rVV10 run on C6BrCl2N3O6 (space group C2), at 1.5 GPa finished: volume = 14.9 Å³ per atom
DFT (PBEsol) run on Ba4AsS3 (space group Pm-3m) finished: volume = 32.6 Å³ per atom
r²SCAN+D3(BJ) run on SeOH2 (space group Pca2_1, orthorhombic), under 6 GPa finished: volume = 9.8 Å³ per atom
DFT-LDA run on MnGa4 (space group Im-3m), +1% biaxial strain in the (110) plane (remark: not the ground state) finished: volume = 16.5 Å³ per atom
DFT (PBEsol) run on Mg2TiO4 (space group Imma, orthorhombic) finished: volume = 10.7 Å³ per atom
hybrid DFT (HSE06) run on Cs2RbAsF6 (space group Fm-3m), -1.2% biaxial strain in the (110) plane finished: volume = 21.2 Å³ per atom
hybrid DFT (HSE06) run on BaSiH6 (space group Fm-3m, cubic) finished: volume = 17.2 Å³ per atom
DFT (PBEsol) run on TaCo6Ag5 (space group Cmmm) finished: volume = 13.5 Å³ per atom
TPSS run on BaAg2As2 (space group I4/mmm, tetragonal), uniaxially strained by +1.6% along [001] finished: volume = 23.5 Å³ per atom; vs experimental value: unstrained BaAg2As2 (I4/mmm): volume 23.02 Å³/atom (295 K, diffraction)
PET-OMat-S (machine-learned potential) run on InSb (space group Cmcm, orthorhombic), (100) in-plane biaxial strain of -1% finished: volume = 28.9 Å³ per atom; vs experimental value: unstrained InSb (F-43m): volume 34.12 Å³/atom (diffraction)
DFT (r2SCAN) run on Ta4Nb2C3 (space group P3m1, trigonal) finished: volume = 13.9 Å³ per atom
DFT (PBEsol) run on WSb2 (space group I4/mcm, tetragonal) finished: volume = 20.6 Å³ per atom
vdW-DF3-opt2 run on YCoAl4 (space group Cmcm, orthorhombic) finished: volume = 17.1 Å³ per atom
SevenNet-0 (machine-learned potential) run on Ru5Pt3 (space group C2/m, monoclinic) finished: volume = 14.7 Å³ per atom
hybrid DFT (HSE06) run on Sr2BiSbO2S3 (space group P-1, triclinic), ordered, space group P-1, 80% unlike pairs finished: volume = 22.5 Å³ per atom
DFT (r2SCAN) run on HfTiZr4Sn4 (space group P4/m) finished: volume = 22.2 Å³ per atom
HSE06+D3 run on C4H9N5 (space group C2/c), -0.5% biaxial strain in the (001) plane finished: volume = 8.5 Å³ per atom; vs experimental value: unstrained C4H9N5 (C2/c): volume 8.69 Å³/atom (150 K, diffraction)
DFT (PBEsol) run on HfZrPt2AlBi (space group I-4, tetragonal), uniaxially strained by -1% along [001] finished: volume = 20.8 Å³ per atom
DFT (r2SCAN) run on W2IrAg (space group Pmm2), at 4 GPa finished: volume = 15.2 Å³ per atom
hybrid DFT (HSE06) run on Y2Cu4As5 (space group I4/mmm), +0.8% uniaxial strain along [110] finished: volume = 17.9 Å³ per atom
rev-vdW-DF2 run on Tl2SnF2Cl4 (space group C2/m), +1% biaxial strain in the (001) plane finished: volume = 25.1 Å³ per atom
DFT (r2SCAN) run on CaFeNiSi2 (space group C2, monoclinic) finished: volume = 15.0 Å³ per atom
EAM (force field) run on Ta7Mo (space group P4/mmm, tetragonal) finished: volume = 17.6 Å³ per atom
DFT (r2SCAN) run on K2AgMnBr6 (space group C2/m, monoclinic), AFM stacking of FM (001) layers finished: volume = 29.9 Å³ per atom